Within DFT-PBEsol, Ba2PdTe (R-3m) is found to have a single-crystal elastic constant C33 of 45.53 GPa, a single-crystal elastic constant C44 of 23.18 GPa, a Poisson's ratio (Voigt–Reuss–Hill average) of 0.284, a longitudinal sound speed in the polycrystalline material of 3.052 km/s, a transverse sound velocity vt of the polycrystalline aggregate of 1.675 km/s and an elastic-constant Debye temperature TD of 166.0 K.
Sc2Pt8P (P4/mmm) (at 4.5 GPa) was studied in MACE-MPA-0 (machine-learned potential), where its volume per atom equals 15.6 Å^3/atom.
NbSc2SbO8 (Cmmm) (using the Sc2BiSbO8 cell parameters) was studied in r2SCAN+rVV10, where its electron effective mass m* equals 0.83 m₀.
When MoMnBa2O6 (Fm-3m) is measured, the volume is 13.69 Å³/atom (diffraction). MoMnBa2O6 (Fm-3m) was studied in PET-OMat-S (machine-learned potential), where its volume per atom equals 14.2 Å^3/atom.
VLi3S3Te (R3m) was studied in SevenNet-l3i5 (machine-learned potential), where its volume per atom equals 26.8 Å^3/atom.
V3Se (I-42m) (uniaxial strain ε = +3% along [001]) was studied in DFT (r2SCAN), where its average DOS within approximately ±0.4 eV of the Fermi level equals 0.844 states/eV per atom, its strain energy Es equals 7.287 meV per atom and its applied uniaxial stress (σ > 0 for tension) equals 5.545 GPa.
C2H4N4 (P21/c) (at 0.5 GPa) was studied in optB88-vdW, where its hole conductivity effective mass (directional harmonic mean) equals 5.053 m₀.
As measured, unstrained ZrB12 (Fm-3m) has a band gap of 0 eV (a metal, no gap). zirconium dodecaboride (ZrB12) (Fm-3m) (under biaxial strain of +1% in the (001) plane) was studied in hybrid DFT (HSE06), where its calculated bandgap energy equals 0.00 eV.
Within DFT-PBEsol, WC-type ruthenium monoboride is found to have an average DOS within approximately ±0.2 eV of the Fermi level of 0.269 states/eV per atom and a mean Fermi velocity ⟨vF⟩ of 6.718 10⁵ m/s.
Hf4N3 (C2/m) was studied in hybrid DFT (HSE06), where its average DOS within approximately ±0.2 eV of the Fermi level equals 0.295 states/eV per atom, its G_VRH equals 132.8 GPa, its modulus of elasticity (Hill average) equals 335.0 GPa, its Poisson's ratio (Voigt–Reuss–Hill average) equals 0.261, its longitudinal sound speed in the polycrystalline material equals 5.499 km/s and its transverse sound velocity vt of the polycrystalline aggregate equals 3.127 km/s.
Al2Co3Nb (P4/mmm) was studied in DFT-PBEsol, where its formation energy equals -0.47 eV atom⁻¹.
Sn2CuO3 (P21/m) was studied in r2SCAN+rVV10, where its magnetic moment per atom equals 0.06 μ_B/atom.
Cu3Ag4Co (P3m1) was studied in DFT (r2SCAN), where its magnetic moment per atom equals 0.24 μ_B/atom.
CuC4N6 (P4_2/mnm) was studied in hybrid DFT (HSE06), where its magnetic moment per atom equals 0.09 μ_B/atom.
Within DFT-PBEsol, MgBe4SSe4 (R3m) (+3% biaxial strain in the (10-10) plane) is found to have a hole conductivity effective mass (directional harmonic mean) of 0.546 m₀, a strain energy Es of 14.78 meV per atom and a mean in-plane stress σ∥ (positive = tensile) of 4.275 GPa.
Within PBEsol+DMFT, AlAu3Mn (P2_1/m) is found to have a largest long-lived d-shell local moment in the paramagnetic state of 3.780 μB and a largest instantaneous d-shell magnetic moment of 3.879 μB.